Computed values

- Ti2Ru3Al [P4/mmm], +2.4% biaxial strain in the (001) plane: DFT-PBEsol volume 14.3 Å³/atom
- Cu2MgSiS4 [Pc]: DFT-PBEsol calculated band gap 1.77 eV; vs experiment: Cu2MgSiS4 (Pmn21): band gap = 3.2 eV (powder, UV/Vis/NIR diffuse reflectance)
- BaCa2Y [P4/mmm]: DFT-HSE06 lowest optical phonon at the zone centre (negative if imaginary) 54.39 cm⁻¹
- Ba2MgS2I2 [I4/mmm]: BLYP+D3(BJ) (remark: without LO-TO splitting) top optical phonon 374 cm-1
- CaIr2As2 [I4/mmm]: MS2 calculated band gap 0.00 eV
- Pt5SnSi [P4/mmm]: DFT-r2SCAN resistivity from phonons at 300 K (in the basal plane) 21.06 μΩ cm, resistivity from phonons at 300 K (along c) 13.77 μΩ cm, electron-phonon coupling constant λ 0.121, electrons' mean free path at 300 K 25.38 nm
- CsAuS [Cmcm]: DFT-HSE06 calculated smallest direct gap 2.999 eV
- AlNbO4 [F-43m]: DFT-HSE06 lowest optical phonon at the zone centre (negative if imaginary) 56.02 cm⁻¹
- CdHg2Zn2Se5 [I-4m2]: DFT-r2SCAN density 6.509 g/cm³, mean distance to the nearest neighbour 2.563 Å, lattice constant a 4.194 Å, lattice constant c 30.15 Å, mean distance from the Cd site to its 4 nearest neighbours 2.638 Å
- LaCoAl5 [P4/mmm]: DFT-r2SCAN volume 18.5 Å³/atom
- Ba4CdTe5 [I4/mmm]: PET-OMat-S (machine-learned potential) elastic constant C44 10.07 GPa, Poisson's ratio (Hill average) 0.274, longitudinal speed of sound in a polycrystal 3.042 km/s, transverse speed of sound in a polycrystal 1.696 km/s, elastic Debye temperature 161.6 K
- TiVC [I4_1md]: SevenNet-l3i5 (machine-learned potential) (remark: doubtful: it relaxed to a cell whose proportions differ from the given one's by over 8%) energy of formation -0.58 eV/atom
- SO2 [Aea2], at 1 GPa: BEEF-vdW lowest optical phonon at the zone centre (negative if imaginary) 62.92 cm⁻¹
- SrAuAg [P-1]: DFT-PBEsol volume 24.1 Å³/atom
- BeHg4S4Se [R3m]: BLYP calculated band gap 0.00 eV
- AgLi2LaP2 [P-3m1]: LDA (VWN) mean electron mass 0.13 m_e